DFT results

Formula; Space group; Case; Method; Remark; Result; experimental value
YbAu3; Pmmn; (100) surface, 9.9 Å film; DFT (r2SCAN); doubtful; density of states within about 0.2 eV of the Fermi energy 2.632 states/eV per atom; -
RbBaBr3; Pmmn; (100) face, 12.2 Å film; hybrid DFT (HSE06); -; electron affinity (EA) 1.2 eV; -
Ti2CF2 MXene; -; -; mBEEF; -; density of states within about 0.2 eV of the Fermi energy 0.357 states/eV per atom; -
A15 Cr3Ir; -; bismuth substitutional on iridium, 1 in 8; DFT (r2SCAN); -; "unit-cell parameter a 4.646 angstrom; mean dopant–neighbour distance over the 12 closest atoms 2.709 angstrom; change in average atomic volume 2.292 %"; -
Cd3HgMg4S2Se6; Cm; -; hybrid DFT (HSE06); -; "density ρ 4.542 g/cc; mean nearest-neighbor separation 2.559 angstrom; unit-cell parameter a 28.44 angstrom; b-axis lattice constant 4.246 angstrom; unit-cell parameter c 7.352 angstrom; lattice angle β of the conventional cell 105.0 degrees"; -
IrAgAuZn6; Cm; -; DFT (r2SCAN); -; E_form -0.2 eV/atom; -
TiHg; -; (101) film, about 14 Å thick, with Ag for the outermost Hg; DFT-PBEsol; doubtful; magnetization M 0.1 μB per atom; -
Pd2Ag2Al; I4/mmm; -; DFT (r2SCAN); -; density of states within about 0.2 eV of the Fermi energy 0.250 states/eV per atom; -
Sn3Si7; Imm2; point defect N(Si) (site 1 of 7), 1 in 21; DFT-PBEsol; doubtful: it relaxed to a cell whose proportions differ from the given one's by over 8%; density of states within about 0.4 eV of the Fermi energy 0.178 states/eV per atom; -
Te2Se; R3m; sheet, 1 layer; HSEsol; -; electron effective mass m* 0.11 m_0; -
ytterbium vanadate; I41/amd; -; DFT-PBEsol; -; V/N 13 Å3/atom; volume 12.87 Å³/atom (diffraction)
Rb2MgSnTe4; I-42m; -; DFT (LDA); -; electron effective mass m* 0.32 m_0; -
Gd2CuS2Te2O14; P-1; point defect V(O)^× (site 7 of 7), 42-atom cell, from the pure elements; DFT-PBEsol; -; E_form 2.9 eV; -
Fe3PtNi4; I4/mmm; point defect V(Ni)^×, 32-atom cell, from the pure elements; DFT (r2SCAN); -; E_form 1.8 eV; -
TiPtSe3Te; P3m1; In substituting for Pt, 1 in 4; optB88-vdW; -; density of states within about 0.4 eV of the Fermi energy 0.545 states/eV per atom; -
L21 ScNi2Ga; -; (110) face, 4.2 Å film; hybrid DFT (HSE06); -; density of states within about 0.2 eV of the Fermi energy 0.422 states/eV per atom; -
InS; R-3m; sheet, 2 layers; DFT (LDA); -; electron effective mass m* 0.20 m_0; -
Mo3ReS6Te2; P1; point defect Cl(S) (site 6 of 6), 1 in 12; vdW-DF-cx; -; density of states within about 0.4 eV of the Fermi energy 0.229 states/eV per atom; -
CoPtCu; P4mm; (110) face, 7.6 Å film; WC; -; work function Φ 5.0 eV; -
Ag2CuSnSe4; I-42m; point defect Ag(Sn)^×, 32-atom cell; HISS; -; density of states within about 0.4 eV of the Fermi energy 0.464 states/eV per atom; -
Ti2Si2MoC5; R3m; Ga substituting for Si (site 2 of 2), 1 in 8; DFT (r2SCAN); -; density of states within about 0.4 eV of the Fermi energy 0.310 states/eV per atom; -
SiSbSe3; R-3; -; HSE06+D3; -; computed band-gap energy 1.1 eV; -
In2Sb2Se3Te3; C2/m; sheet, 2 layers; r2SCAN+D3(BJ); -; "mean nearest-neighbor separation 2.751 angstrom; thickness between the outermost atoms 18.05 angstrom; average interlayer spacing 10.13 angstrom"; -
Ru9Zn7Sb8; Fm-3m; point defect As(Sb) (4-fold site), 1 in 8; DFT (r2SCAN); -; substitution energy E_sub 0.1 eV; -
Hf3PtS8; -; point defect V(Hf)^× (site 1 of 2) in a sheet, 36-atom cell; HLE16; -; "computed largest Eg near the Fermi energy 0.585 eV; computed energy of the lowest unoccupied state relative to the highest occupied state 0.000 eV"; -
YbHg2; P6/mmm; point defect Ta(Yb), 1 in 12; hybrid DFT (HSE06); doubtful; density of states within about 0.4 eV of the Fermi energy 0.392 states/eV per atom; -
BaCo2Si2; -; (101) film, about 11 Å thick (on the ordered crystal's own axes); BEEF-vdW; -; work function Φ 4.3 eV; -
MnRu2As; Fm-3m; -; DFT-PBEsol; -; "density of states within about 0.4 eV of the Fermi energy 0.594 states/eV per atom; spin polarisation near the Fermi level 75.80 %; largest local spin magnetic moment μ_spin 3.275 Bohr magnetons; magnetocrystalline anisotropy K per atom (K > 0 for an easy axis) 0.000 meV/atom; magneto-crystalline anisotropy energy (MAE) per volume (positive values favour an easy axis) 0.000 MJ/m³; orbital moment of the most magnetic element 0.035 Bohr magnetons"; -
Mn2Pt6Ni; Fmmm; (010) face, 11.3 Å film; DFT (r2SCAN); not the ground state; specific surface energy 1.7 J m⁻²; -
Li8PtO6; R-3; -; hybrid DFT (HSE06); -; "unit-cell parameter a 5.378 angstrom; unit-cell parameter c 14.92 angstrom"; a = 5.415, c = 15.014 Å (Li8SnO6 type)
CsK2ScP2O8; P-3m1; Ca substituting for K, 1 in 4; DFT (r2SCAN); -; "unit-cell parameter a 5.614 angstrom; unit-cell parameter c 7.448 angstrom; mean dopant–neighbour distance over the 7 closest atoms 2.626 angstrom; change in average atomic volume -1.505 %"; -
BaDy2NiO5; Immm; -; DFT-PBEsol; -; magnetization M 1.2 μB per atom; -